DFT results

1. K₂Hg₂AsSb (space group P3m1): vdW-DF3-opt2 (remark: doubtful: it includes the strain energy of another functional's geometry) formation energy from the elements -0.36 eV per atom
2. CdHg₃ZnTe₅ (cadmium mercury zinc telluride) (space group Imm2), (100) surface, 9.1 Å thick film: r²SCAN ionization potential 5.20 eV
3. NaScBi₂O₆ (sodium scandium bismuth oxide) (space group R3): DSH computed energy separation between the highest filled and lowest empty states 2.294 eV
4. intermetallic SrMgAg, slab cut parallel to the (100) plane, film thickness ~8 Å, plane indexed on the ordered lattice: LDA (remark: doubtful) DOS within ~0.2 eV of E_F 0.605 states/eV per atom
5. CuNi3Sn2Sb (space group Cm): PBEsol formation energy from the elements -0.16 eV per atom
6. Ba3Li2ZnCd3Ga6 (space group C2): PET-OMAD-S (machine-learned potential) cell volume per atom 23.3 Å³ per atom
7. HfTaS₃Se (space group Pm): r²SCAN DOS within ~0.2 eV of E_F 0.339 states/eV per atom
8. intermetallic Ba₂AuCu (space group Amm2), neutral vacant Au site, 24 atoms per supercell, pure elements as reference: rev-vdW-DF2 (remark: doubtful: it includes the strain energy of another functional's geometry) formation energy 1.75 eV
9. Hf6C5O (space group C2/m), (010) surface, 9.8 Å film: r²SCAN (remark: doubtful) DOS within ~0.2 eV of E_F 0.336 states/eV per atom
10. TaNb₅V₂C₄ (tantalum niobium vanadium carbide) (space group Pm), neutral vacant vanadium site (site 1 of 2), 24 atoms per supercell, pure elements as reference: HSE06 (remark: doubtful: it includes the strain energy of another functional's geometry) formation energy 4.95 eV
11. Ti3Sn2N5 (space group C2/m), (100) surface, 15.0 Å film: r²SCAN (remark: doubtful: it includes the strain energy of another functional's geometry) surface formation energy -1.26 J m-2
12. ordered Sn₀.₀₆₂₅Ge₀.₃₇₅Si₀.₅₆₂₅ (space group Pm), Pb on the Si site (site 1 of 9), 1/18 substitution: HSE06 computed largest energy gap near the Fermi level 0.473 eV, computed energy separation between the highest filled and lowest empty states 0.473 eV
13. Au₂ZnAt₄ (space group I-42m), (101) surface, 17.1 Å thick film: HSEsol CBM depth below vacuum 4.13 eV
14. GeCu2O4 (space group Fddd), Mo substituting for Ge, 1 in 4: HSE06 computed largest energy gap near the Fermi level 2.023 eV, computed energy separation between the highest filled and lowest empty states 0.142 eV, net spin magnetic moment per cell 0.000 μ_B, largest local magnetic moment (spin contribution) 0.717 μ_B
15. BaSrMnO₄ (barium strontium manganese oxide) (space group I4mm), Y on the Sr site, 1/4 substitution: r²SCAN net spin magnetic moment per cell 1 μ_B, largest local magnetic moment (spin contribution) 3.001 μ_B
16. NaAg11Sb4O16 (space group P2): SevenNet-0 (machine-learned potential) formation energy from the elements -0.77 eV per atom
17. quadruple perovskite AgCu₃V₄O₁₂, neutral vanadium on the Cu site, calculated in a cell of 40 atoms: HSE06 (remark: doubtful: the cells may be in different spin or electronic states, so their differences needn't come from the stated change) DOS within ~0.4 eV of E_F 0.003 states/eV per atom
18. PbSbO₂I (space group P2₁/m), (110) surface, 11.0 Å thick film: HSE06 ionization potential 6.43 eV
19. NaCl-type YS, (001) surface, 13.6 Å thick film: PET-OMat-S (machine-learned potential) surface formation energy 0.45 J m-2
20. intermetallic Ag₈Al (space group I4/mmm), (100) surface, 12.8 Å thick film: AM05 vacuum work function 3.91 eV
21. Pb4Hf3TiO12 (space group Pm), Al substituting for Pb (site 3 of 3), 1 in 8: PBEsol substitutional energy -0.45 eV
22. RuB (ruthenium boride) (space group P6₃/mmc), (10-10) surface, 9.8 Å thick film: HSE06 (remark: doubtful: it includes the strain energy of another functional's geometry) surface formation energy 2.36 J m-2
23. L12 TiPd3 (space group Pm-3m): HSE06 (remark: doubtful: the average over energy may be far from the value at the Fermi level itself, and can even change the other way) DOS within ~0.4 eV of E_F 0.366 states/eV per atom
24. intermetallic Zr₃RuRh₂ (space group P-3m1): rMS-RPBEl (remark: doubtful: it includes the strain energy of another functional's geometry) formation energy from the elements -0.74 eV per atom
25. Fe2Ni12AlGa (space group I4/mmm): SOGGA11 (remark: doubtful: it includes the strain energy of another functional's geometry) formation energy from the elements -0.12 eV per atom
26. HfTaGaC (hafnium tantalum gallium carbide) (space group P-3m1), In on the Ga site, 1/8 substitution: r²SCAN DOS within ~0.4 eV of E_F 0.302 states/eV per atom
27. Hf₃Rh₂PdGaAl₂ (space group Amm2), (010) surface, 6.2 Å thick film: PET-MAD-S 1.6 (machine-learned potential) surface formation energy 2.28 J m-2
28. Hg₄ZnSe₂Te₃ (space group R3m), (11-20) surface, 6.6 Å thick film: HISS ionization potential 5.78 eV
29. TaW6, (10-10) film, about 10 Å thick ({541} on the underlying cubic axes), with Nb for the outermost W: HISS DOS within ~0.2 eV of E_F 0.509 states/eV per atom
30. Ag₃PS₄ (space group Pmn2₁), Te on the S site (site 2 of 3), 1/16 substitution: DD-r2SCANH computed largest energy gap near the Fermi level 2.015 eV, computed energy separation between the highest filled and lowest empty states 2.015 eV [experimental value: undoped Ag3PS4 (Pmn21): optical gap 2.43 eV (at room temperature, by diffuse reflectance)]
31. Nb8V (space group C2/m): PBEsol cell volume per atom 17.0 Å³ per atom
32. EuCd₂Sb₂ (europium cadmium antimonide) (space group P-3m1), (0001) surface, 14.9 Å thick film: PBEsol average distance from each atom to its closest neighbor 2.891 Å, film thickness t from the outermost nuclear positions 12.18 Å, min. internuclear distance 2.748 Å